MgSc4Ir2 (space group #166) by r2SCAN -> elastic constant C33 136.4 GPa, elastic constant C44 35.24 GPa, Poisson's ratio (Hill average) 0.405, longitudinal speed of sound in a polycrystal 4.386 km/s, transverse speed of sound in a polycrystal 1.752 km/s, elastic Debye temperature 218.7 K
Ru2Co3PtAl2 (space group #47) by MACE-MPA-0 (machine-learned potential) -> formation energy -0.24 eV per atom
Ag2CuTiSe4 (space group I-4) by SevenNet-l3i5 (machine-learned potential) -> lowest optical phonon at the zone centre (negative if imaginary) 27.68 cm⁻¹
NaHSe (space group P4/nmm) by r2SCAN+D3(BJ) -> electron effective mass 0.44 electron masses
ZrTa2Si2 (space group P4/mbm) by r2SCAN-L -> formation energy -0.60 eV per atom
Mo2GaC (space group #187), shear strain of +2.25% between the [1-100] and [11-20] directions by LAK -> mean Fermi velocity 3.844 10⁵ m/s
PtTe2 (platinum ditelluride) (space group #205) by LDA (remark: doubtful: it includes the strain energy of another functional's geometry) -> energy relative to the octahedral (1T) structure 132.3 meV/atom
BaAu2Bi2 (space group P21/m) by LDA -> density of states within about 0.2 eV of the Fermi level 0.335 states/eV per atom
FeCo2Sn (space group #123) by OFR2 -> magnetic moment 1.36 μB per atom; vs experimental value: FeCo2Sn (Fm-3m): saturation moment per atom 1.295 μB (film, 5 K, magnetometry)
MgZn4S4Te (space group I-4m2) by r2SCAN -> calculated smallest direct gap 1.836 eV
C9H11ClN2O (space group #2), external pressure of 2 GPa by HISS (remark: doubtful) -> electron effective mass 4.31 electron masses
PbSnO3 (lead metastannate) (space group #148), external pressure of 10 GPa by r2SCAN -> hole mass (harmonic mean over directions) 1.186 m_e
NbMoCo (space group P3m1) by LDA -> density of states within about 0.2 eV of the Fermi level 1.162 states/eV per atom, mean Fermi velocity 3.512 10⁵ m/s, spin polarisation near the Fermi level -8.49 %, largest spin moment on one atom 0.629 μB
Ir7RhNi2 (space group #156), [0001] axis strained by +3%, remaining dimensions unchanged by HSE06 -> energy relative to the unstrained cell 19.13 meV/atom, uniaxial stress, positive in tension 14.82 GPa
CH7Ga3O (space group #2), (010) in-plane biaxial strain of -1.2% by rVV10 -> energy relative to the unstrained cell 0.137 meV/atom, mean in-plane stress, positive in tension -0.104 GPa
RbN3 (rubidium azide) (space group #166) by MACE-MPA-0 (machine-learned potential) -> elastic constant C11 23.20 GPa, elastic constant C12 17.91 GPa, elastic constant C13 20.19 GPa, elastic constant C33 40.88 GPa, elastic constant C44 0.81 GPa
WTa3S8 (space group #187) by mBEEF (remark: doubtful: it includes the strain energy of another functional's geometry) -> formation energy -0.95 eV per atom
Hf4C2TeSe (space group #187) by N12 -> formation energy -1.06 eV per atom
PN2Cl5 (space group P1), at 1.5 GPa by PBEsol0 -> calculated band gap 5.02 eV
AsS (arsenic(II) sulfide) (space group #225) by HSE06+D3(BJ) (remark: doubtful) -> density of states within about 0.2 eV of the Fermi level 0.552 states/eV per atom
Fe2Rh5Si (space group Pbam) by PBEsol -> density of states within about 0.4 eV of the Fermi level 0.937 states/eV per atom, spin polarisation near the Fermi level -4.80 %, shear modulus (Hill average) 96.01 GPa, Young's modulus (Hill average) 255.0 GPa, largest spin moment on one atom 3.145 μB, Poisson's ratio (Hill average) 0.328
TaMo2Pt2Al4 (space group C222), at 4 GPa by optPBE-vdW -> density of states within about 0.2 eV of the Fermi level 0.778 states/eV per atom
Sr2LaNbO6 (space group #12) by MACE-MPA-0 (machine-learned potential) -> lowest optical phonon at the zone centre (negative if imaginary) -29.88 cm⁻¹
Sc2PbSb (space group #63) by r2SCAN+SOC -> density of states within about 0.2 eV of the Fermi level 0.391 states/eV per atom
Sc4SnTe3 (space group #221), fixed Sc4GeTe3 cell by PBEsol -> density of states within about 0.2 eV of the Fermi level 0.452 states/eV per atom, shear modulus (Hill average) 39.71 GPa, Young's modulus (Hill average) 103.0 GPa, elastic constant C11 208.8 GPa, elastic constant C12 22.80 GPa, elastic constant C44 20.57 GPa
Pt4NiCu5 (space group #123), (001) in-plane biaxial strain of +2% by EAM (force field) (remark: doubtful: it relaxed to a cell whose proportions differ from the given one's by over 8%) -> energy relative to the unstrained cell 3.541 meV/atom, mean in-plane stress, positive in tension 2.128 GPa
Al7Sb5As2 (space group #160), external pressure of 1.5 GPa by Hartree-Fock -> calculated band gap 6.49 eV
C26H26S2 (space group #2) by r2SCAN+D3(BJ) -> longest distance from C to its first shell of neighbours 1.500 Å
Ti5MoCu4 (space group #123) by MACE-MPA-0 (machine-learned potential) -> lowest optical phonon at the zone centre (negative if imaginary) 65.22 cm⁻¹
ZrNb2MoSi4 (space group R-3m) by r2SCAN -> density 5.854 g/cm³, mean distance to the nearest neighbour 2.561 Å, lattice constant a 3.699 Å, lattice constant c 34.86 Å, mean distance from the Si site to its 6 nearest neighbours 2.585 Å
Rb2CuNiF6 (space group #225) by r2SCAN -> volume 13.5 Å³ per atom
LuLa3O (space group #221) by HSE06 -> bulk modulus 54 GPa